First-principles data

rev-vdW-DF2 gives TiSn2SSe5 (No. 156) (ε_[11-20] = +3%, uniaxial) an energy relative to the unstrained structure of 5.423 meV/atom and a uniaxial stress σ (positive in tension) of 2.518 GPa.
LDA gives ordered SnSe1.25S0.75 (No. 8) (ε_[001] = +1.5%, uniaxial) (remark: doubtful) a CBM effective mass of 0.40 m_0.
PBE predicts that a 2D form of Y2CNIBr (same cell size and shape as La2CNIBr) (remark: doubtful) has an E_vac − E_F of 4.96 eV.
PBEsol predicts that PdPt2Ni (No. 47) (same cell size and shape as CoPt2Ni) has a net spin moment of 0.30 μ_B/atom.
PBE+D3(BJ) gives SnMoS4 (No. 11) (-0.5% biaxial strain parallel to (001)) a longest Mo–neighbour distance in the first coordination sphere of 2.912 angstrom and a strain along the (001) plane normal of 0.400 %.
PBE predicts that ScMnGe2Si (Cmmm) has a lattice parameter a of 4.122 angstrom, a cell length b of 21.69 angstrom and a c-axis lattice parameter of 3.838 angstrom.
LDA predicts that BaPbW2O8 (No. 82) has an atomic volume of 15.1 Å³/atom.
Experiment gives WN (phase not stated) a Young's modulus of 390 GPa (single crystal). PET-OMAD-S (machine-learned potential) gives delta-WN (P-6m2) a G_VRH of 119.2 GPa, a Young's modulus (Voigt–Reuss–Hill average) of 322.1 GPa, a second-order elastic constant C11 of 556.5 GPa, a second-order elastic constant C12 of 212.5 GPa, a second-order elastic constant C13 of 287.2 GPa and a second-order elastic constant C33 of 573.3 GPa.
PBE predicts that ZrVC2 (R-3m) has a lattice parameter a of 3.144 angstrom, a c-axis lattice parameter of 15.34 angstrom, a ρ_calc of 6.306 g cm⁻³, an average nearest-neighbour interatomic distance of 2.184 angstrom, a minimum first-shell coordination distance d_min of C of 2.145 angstrom and a longest C–neighbour distance in the first coordination sphere of 2.300 angstrom.
r2SCAN predicts that BaSrZr2O6 (No. 121) has a lattice parameter a of 5.850 angstrom, a c-axis lattice parameter of 8.408 angstrom, a ρ_calc of 5.810 g cm⁻³ and an average nearest-neighbour interatomic distance of 2.223 angstrom.
PBEsol predicts that SrMnPb2 (P4/nmm) has an atomic volume of 28.1 Å³/atom.
MACE-MPA-0 (machine-learned potential) predicts that Sr2TiRuO6 (No. 87) (+1% biaxial strain parallel to (100)) has an energy relative to the unstrained structure of 1.962 meV/atom and an average in-plane stress (tensile positive) of 2.512 GPa.
r2SCAN predicts that Ba2LaTaO6 (R-3) (+3% biaxial strain in the (0001) plane) (remark: without LO-TO splitting) has an ω_max(Γ) of 749 1/cm.
LDA predicts that Ga3Al3N2P4 (No. 8) has a minimum first-shell coordination distance d_min of P of 2.246 angstrom and a longest P–neighbour distance in the first coordination sphere of 2.429 angstrom.
Experiment gives AlN (F-43m) a highest zone-centre phonon of 646 cm⁻¹ (film, infrared spectroscopic ellipsometry). revPBE+D3 predicts that AlN (remark: without LO-TO splitting) has an ω_max(Γ) of 728 1/cm.
PBE0@PBE gives ordered GaSe0.875S0.125 (No. 156) (at 0.5 GPa) a calculated E_gap of 2.14 eV.
HSE06@PBE gives LaYTa2O8 (No. 3) (+1.5% shear, axes [010] and [100]) a calculated E_gap of 5.86 eV.
LAK predicts that shandite-type Ni3Sn2S2 (at 5 GPa) has an electronic DOS in a window of about ±0.2 eV centered on the Fermi energy of 0.364 states/eV per atom.
PBE predicts that BaPbHf2O6 (No. 25) (remark: doubtful: it includes the strain energy of another functional's geometry) has a formation energy from the elements of -2.88 eV atom⁻¹.
PBE gives NbMo2CN2 (No. 156) (+1.5% shear, axes [0001] and [11-20]) an electronic DOS in a window of about ±0.2 eV centered on the Fermi energy of 0.331 states/eV per atom, an energy relative to the unstrained structure of 1.269 meV/atom and a τ of 2.621 GPa.
revPBE gives a 2D form of VS2 a largest local magnetic moment (spin contribution) of 0.906 μ_B.
HSEsol predicts that ordered Si0.5Ge0.5 (No. 187) (ε_[11-20] = -0.8%, uniaxial) has a calculated minimum direct band gap of 0.786 eV.
r2SCAN gives Co4SO7 (No. 119) a net spin moment of 0.00 μ_B/atom.
PET-MAD-S 1.6 (machine-learned potential) gives TiAl5 (No. 164) a formation energy from the elements of -0.06 eV atom⁻¹.